CsLiCdF6 [P312]
functional: r2SCAN+D3(BJ)-ATM
ΔE_f: -2.08 eV per atom

Cr4Ru [I4/m], +2% biaxial strain in the (001) plane
functional: DFT-r2SCAN
wavenumber of the lowest-lying optical phonon at the Brillouin zone centre (negative if imaginary): 161.9 1/cm

PdFe3C [Pm-3m, no. 221]
functional: HISS
remark: without LO-TO splitting
ω_max(Γ): 740 1/cm

TiSiC2 [P-4m2, no. 115]
functional: BEEF-vdW
c13: 123.9 GPa
c33: 291.2 GPa
c44: 57.61 GPa
Hill-averaged Poisson ratio: 0.335
longitudinal sound velocity v_l (polycrystalline): 8.694 km s⁻¹
transverse sound velocity v_t of the polycrystalline aggregate: 4.330 km s⁻¹

Ra2Rb2O3 [C2/m, no. 12]
functional: DFT-PBEsol
ΔE_f: -1.76 eV per atom

magnesium oxide (MgO), under uniaxial strain of +2% in the [001] direction
functional: PET-OMAD-S (machine-learned potential)
volume per atom: 9.5 Å3/atom
expt.: unstrained MgO (Fm-3m): volume 9.35 Å³/atom (300 K, diffraction)

Pd3Pt [Pmm2, no. 25]
functional: EAM (force field)
volume per atom: 14.7 Å3/atom

GaIn3P3As [R3m, no. 160]
functional: DFT-r2SCAN
volume per atom: 25.0 Å3/atom

La4TeSe3At4 [Cm, no. 8]
functional: SCAN+rVV10
direction-averaged hole mass m_h (harmonic mean): 0.661 m_0

LaCaPTe [R3m, no. 160], keeping the CaLaAsTe lattice
functional: Hartree-Fock
calculated energy gap: 6.65 eV

GaIrSc2 [Fm-3m, no. 225]
functional: DFT-PBEsol
remark: without LO-TO splitting
ω_max(Γ): 253 1/cm

AgLa3 [P4/mmm, no. 123]
functional: PET-OMat-S (machine-learned potential)
Hill shear modulus: 15.30 GPa
E_Hill: 38.84 GPa
c11: 49.01 GPa
c12: 17.61 GPa
c13: 23.74 GPa
c33: 29.70 GPa